First-principles data

HSE gives AgRbCs₃I₃ [R3̄m] a calculated minimum direct energy gap of 2.54 eV.

r²SCAN predicts that CdPd₂Li [P4/mmm] has a net magnetization of 0.00 μB per atom.

r²SCAN gives SrRhH3 [Pm-3m] a bulk resistivity at room temperature of 2.7 uOhm cm.

isotropic Eliashberg theory in PBEsol gives Zr₄CN₃ [P4/mmm] a superconducting Tc within the isotropic approximation to Eliashberg theory of 6.0 K.

r²SCAN predicts that D019 InTi₃ has an average volume per atom of 18.0 Å³/atom.

r²SCAN predicts that ZrLiSi [P4/nmm] has a calculated energy gap of 0.00 eV.

HSE predicts that RaCa2F6 [Immm] has a static relative permittivity of 10.1.

r²SCAN gives Ga₂PtRh [P2₁] a ΔHf of -0.67 eV/atom.

scattering in proportion to the density of states in r2SCAN with spin-orbit coupling gives SmH₃ (samarium(III) hydride) [I4/mmm] (temperature: 600) a Seebeck coefficient α (no doping, 600 K, 1/τ ∝ DOS) of -106 μV/K.

r2SCAN+rVV10 gives LiBa2AlS4 [P21/m] an electron effective mass for density of states calculations of 0.53 m_0, an effective electron mass mn* in the direction of lowest mass of 0.35 m_0, a maximum directional electron effective mass of 0.86 m_0, an energy separation to the next conduction band at the CBM of 1.29 eV, a hole density-of-states effective mass of 1.84 m_0 and a hole effective mass in the lightest direction of 0.37 m_0.

GGA-PBEsol predicts that SnBaLiGe [Cmcm] has a minimum eigenvalue of the electron-phonon resistivity tensor ρe-ph at room temperature of 28.61 uOhm cm, a ratio of the resistivity along the least conductive direction to that along the most conductive of 9.69, a phonon contribution to the electrical resistivity at 77 K (Ziman formula) of 8.66 uOhm cm, a phonon-limited (1/ρ)(dρ/dT) at room temperature of 0.35 % per K, a Drude transport lifetime τtr at room temperature of 6.1 fs and a plasma frequency (PBEsol) of 4.37 eV.

r2SCAN+rVV10 predicts that SnSO₄ (tin(II) sulfate) [P2₁/m] has a static relative permittivity of 18.8.

GW (G0W0 from r2SCAN) predicts that Mo₂LiTe₄F [P6₃/mmc] (start: r²SCAN) has a calculated energy gap of 1.32 eV.

HSE predicts that Be₂SiO₄ (beryllium orthosilicate) [R3̄] has a calculated minimum direct energy gap of 7.98 eV. Experimentally, Be2SiO4 (R-3) has a band gap of 8.5 eV (single crystal, 300 K, estimate from VUV reflection and luminescence excitation spectra).

r²SCAN gives RhLi₄H₄ [I4/m] an unscreened plasma frequency ωp from the r²SCAN functional of 4.03 eV, a line resistivity at 8 nm linewidth and 300 K (square cross-section, r2SCAN) of 21.0 uOhm cm, a phonon contribution to the resistivity at 77 K (Ziman formula, r2SCAN meta-GGA) of 1.45 uOhm cm, a phonon-limited (1/ρ)(dρ/dT) at room temperature from r2SCAN of 0.494 % per K, a τ_Drude (300 K, r2SCAN) of 19.1 fs and a resistivity ratio of the least conductive to the most conductive direction at the r2SCAN level of 2.26.

DD-r2SCANH with spin-orbit coupling gives ZnCd₂TeO₆ [R3] a difference between the lowest direct and fundamental band gaps (E_dir − Eg) in DD-r2SCANH of 0.03 eV.

phonons alone in r2SCAN, at 300 K gives ZrSi2 [Cmcm] an electron mean free path λ at room temperature (r2SCAN) of 15.0 nm.

r2SCAN+D4 predicts that Li₄O₅S [F4̄3m] has a calculated energy gap of 4.50 eV.

r2SCAN+rVV10, for the best-conducting or the mean polarisation gives GaZnSc [P6₃mc] a lowest plasmon energy for the electric field along the most conductive direction or averaged over directions of 14.30 eV.

r²SCAN predicts that Ba₃RaN [Cmcm] has an average volume per atom of 54.4 Å³/atom.

evGW0 predicts that ordered Mg₀.₅Cd₀.₅SiAs₂ [I4̄] has a calculated energy gap of 2.20 eV.

r2SCAN+rVV10 predicts that PdK₂H₃ [Immm] has an average volume per atom of 16.5 Å³/atom.

r2SCAN+rVV10, averaged at 300 K predicts that Cd₄Mn₂Ba₃Sb₆ [P3̄m1] has a direction-averaged hole mass of 0.42 m_0.

DD-RSH-CAM with spin-orbit coupling predicts that ordered NaCd₀.₅Zn₀.₅P [Pmmn] has a calculated energy gap of 1.38 eV.

GGA-PBE predicts that Cu₄MgSc [F4̄3m] has an average volume per atom of 14.8 Å³/atom.

r²SCAN predicts that BaGa₂GeSe₆ (BGGSe) [P1] has a ΔHf of -0.99 eV/atom.

r2SCAN+rVV10 gives Mg2SbO3(OH)3 [Cm] an average volume per atom of 9.5 Å³/atom.

r2SCAN+rVV10 gives GaSi3P4 [P4332] a ΔHf of -0.16 eV/atom.

r²SCAN gives AgNa₂ [I4/mcm] a ΔHf of -0.01 eV/atom.

r²SCAN gives TaCd₂AgF₆ [P3̄1m] a smallest eigenvalue of the plasma frequency tensor of 0.11 eV, a solar-weighted absorptance of a planar surface of 37 %, a LSPR quality factor −ε′/ε″ (λ = 633 nm) of 5.48, a reflectivity at 633 nm of 65 % and a light transmittance τv of a layer of thickness 10 nm under daylight illumination of 93 %.

r2SCAN, of the electrons alone, at long wavelengths predicts that Rb2MoSe4 [Pnma] has a Δn of 0.151 and a refraction index of 2.292.

r²SCAN gives PaRu2Ga [Fm-3m] a mass per unit volume of 12.23 g/cm^3, an E_compound − E_competing phases of 108 meV per atom, a cohesive energy of the solid of 5.98 eV/atom and a total density of states (TDOS) at EF of 0.38 per eV per atom.